* CdVO3Cl [Pnma]: HSE06 hybrid DFT calculated minimum direct energy gap 4.21 eV
* CuGaSiSe4 [I-4]: HSE06 hybrid DFT calculated minimum direct energy gap 2.60 eV, bandgap calculated with spin–orbit coupling (SOC) 2.52 eV, volumetric mass density 4.92 g/cm^3, energy above the lowest-energy combination of other phases 23 meV/atom; vs lab value: CuGaSiSe4 (tetragonal): density = 4.74 g/cm³
* Cu2ZnGeSe2S2 [C2]: HSE06+D3 calculated minimum direct energy gap 1.73 eV, volumetric mass density 5.17 g/cm^3, energy above the lowest-energy combination of other phases 4 meV/atom; vs lab value: Cu2ZnGeSe2S2 (alloy, I-4): band gap = 1.69 eV (film, external quantum efficiency edge)
* Ca4TiN4 [P-1]: HSE06 hybrid DFT calculated minimum direct energy gap 2.66 eV
* CdGeO3 [C2/c]: HSE06 hybrid DFT calculated minimum direct energy gap 3.48 eV, bandgap calculated with spin–orbit coupling (SOC) 3.32 eV, volumetric mass density 5.86 g/cm^3, energy above the lowest-energy combination of other phases 1 meV/atom; vs lab value: density = 5.7 g/cm³ (diopside type, direct density measurement)
* AgZn2InTe4 [I-42m]: HSE06 hybrid DFT calculated minimum direct energy gap 1.47 eV, bandgap calculated with spin–orbit coupling (SOC) 1.19 eV
* orthorhombic CaPbO3: HSE06 hybrid DFT calculated minimum direct energy gap 1.71 eV
* CaMo2O4 [I-4m2]: r²SCANh calculated minimum direct energy gap 2.04 eV, volumetric mass density 5.88 g/cm^3, energy above the lowest-energy combination of other phases 129 meV/atom